Within EAM (force field), tetragonal Ti2FePd9 [P4/mmm, no. 123] is found to have a volume of 15.1 Å³ per atom.
Within DFT-PBEsol, SnGe3Se4 [R-3m] is found to have a volume of 22.7 Å³ per atom.
SrPbH2O2ClBr [P3m1] (+0.8% uniaxial strain along [11-20]) was studied in DFT (LDA), where its volume equals 18.2 Å³ per atom.
Within DFT-PBEsol, tetragonal LaMnPtGe2 [I-4m2, no. 119] (-2% equibiaxial strain in (001)) is found to have a volume of 18.3 Å³ per atom.
Within DFT (r2SCAN), orthorhombic In2GaAlN4 [Imm2, no. 44] (+1% equibiaxial strain in (001)) is found to have a volume of 13.5 Å³ per atom.
Within rev-vdW-DF2, orthorhombic TiSe3 [Cmcm, no. 63] is found to have a volume of 21.5 Å³ per atom.
Within DFT (r2SCAN), rhombohedral Eu3Bi2 [R-3c, no. 167] is found to have a volume of 43.3 Å³ per atom.
Zr8Co3Cu [C222] was studied in DFT-PBEsol, where its volume equals 17.7 Å³ per atom.
Within DFT (r2SCAN), hexagonal La2ScFeO6 [P-6m2, no. 187] is found to have a volume of 18.1 Å³ per atom.
Within PET-OMat-S (machine-learned potential), trigonal CaCu2AsSb [P3m1, no. 156] is found to have a volume of 21.6 Å³ per atom.
In the lab, BaNbO3 (Pm-3m) at ambient pressure shows a volume of 13.18 Å³/atom (diffraction). Within DFT-PBEsol, cubic perovskite BaNbO3 (external pressure of 2 GPa) is found to have a volume of 13.4 Å³ per atom.
tetragonal ZrIr2Pt [P4/mmm, no. 123] was studied in DFT-PBEsol, where its volume equals 15.4 Å³ per atom.
HfTaGe [P4/nmm] (at 2.5 GPa) was studied in DFT-PBEsol, where its volume equals 17.6 Å³ per atom.
monoclinic InGa5Al2As8 [C2, no. 5] (external pressure of 1.5 GPa) was studied in SevenNet-0 (machine-learned potential), where its volume equals 23.8 Å³ per atom.
rhombohedral Cd3Mg5Te8 [R3m, no. 160] was studied in PET-MAD-S 1.6 (machine-learned potential), where its volume equals 34.3 Å³ per atom.
As measured, C10H6N4O4 (Fmmm) has a volume of 9.86 Å³/atom (293 K, diffraction). Within r2SCAN+D3(BJ), orthorhombic C10H6N4O4 [Fmmm, no. 69] is found to have a volume of 9.4 Å³ per atom.
When Ti3O5 (C2/c) is measured, the volume is 10.68 Å³/atom (300 K, diffraction). Within GFN1-xTB (tight binding), γ-Ti3O5 [C2/c, no. 15] is found to have a volume of 9.5 Å³ per atom.
Within DFT-PBEsol, tetragonal Y2TiIr3 [P4/mmm, no. 123] is found to have a volume of 17.7 Å³ per atom.
In experiments on C4N5S3 (P-1) at ambient pressure, the volume is 14.26 Å³/atom (293 K, diffraction). Within r2SCAN+D3(BJ), C4N5S3 [P-1] (at 2 GPa) is found to have a volume of 12.4 Å³ per atom.
Within DFT-PBEsol, cubic Sr3SiS [Pm-3m, no. 221] is found to have a volume of 33.6 Å³ per atom.
Hf2ZrTiN4 [C2/m] was studied in PET-MAD-S 1.6 (machine-learned potential), where its volume equals 11.3 Å³ per atom.
Within vdW-DF2, In2Sb7 [P-31m] is found to have a volume of 38.5 Å³ per atom.
Within SOGGA11, VTi2Si2C5 [P3m1] is found to have a volume of 11.7 Å³ per atom.
Within DFT-PBEsol, orthorhombic InAl2As3 [Imm2, no. 44] is found to have a volume of 24.5 Å³ per atom.
YbFCl [P4/nmm] (at 6 GPa) was studied in hybrid DFT (HSE06) (remark: doubtful: two programs disagree under PBEsol), where its volume equals 14.9 Å³ per atom.
trigonal Mo4Ru3Ni3 [P3m1, no. 156] was studied in DFT (r2SCAN), where its volume equals 13.7 Å³ per atom.
Within PET-OMAD-S (machine-learned potential), tetragonal Zr3Rh2Pt [P4/mmm, no. 123] is found to have a volume of 17.5 Å³ per atom.
Within MACE-MPA-0 (machine-learned potential), tetragonal Ti2MnIr2CoAl2 [P-4m2, no. 115] is found to have a volume of 13.7 Å³ per atom.
Co3Ni [I4/mmm] was studied in SevenNet-0 (machine-learned potential), where its volume equals 10.9 Å³ per atom.
Within HISS+SOC, orthorhombic La4PdAg3 [Pmm2, no. 25] (+0.75% equibiaxial strain in (001)) is found to have a volume of 28.9 Å³ per atom.
Within DFT (r2SCAN), tetragonal CaO2 [I4/mmm, no. 139] is found to have a volume of 12.0 Å³ per atom.
Within WC, trigonal Mg2Y3Tl [P-3m1, no. 164] is found to have a volume of 26.3 Å³ per atom.